Simulation summary

Task: estimate the HSE06@PBE result for N incorporated on the O sublattice (N_O) in rhombohedral TeO3 (R-3c) (1 in every 24 substituted).
Answer: calculated largest gap near E_F 1.780 eV, calculated E_LUMO − E_HOMO 1.780 eV, total magnetization of the cell 1 μB and highest spin magnetic moment among all atomic sites 0.326 μB
In the lab, undoped TeO3 (VF3-type rhombohedral (phase I, beta-TeO3), R-3c) shows a band gap of 3.25 eV (powder).

Task: estimate the WC result for Pb incorporated on the Li sublattice (Pb_Li) in rhombohedral LiCl (R-3m) (+1% (111) epitaxial strain, dopant fraction 1/16).
Answer: total magnetization of the cell 1 μB and highest spin magnetic moment among all atomic sites 0.482 μB

Task: estimate the PBEsol result for the (010) surface of Ta2O5 (Cmmm) (19.5 Å film).
Answer: surface energy per unit area 0.76 J m-2

Q: What does r2SCAN give for a neutral Si-on-Co antisite defect (Si_Co) in orthorhombic CoNiSi2 (Pmn21) (-1.5% biaxial strain in the (100) plane of the ordered structure, 32-atom supercell)?
A: The electronic density of states near the Fermi level (within about 0.4 eV) is 0.288 states/eV per atom.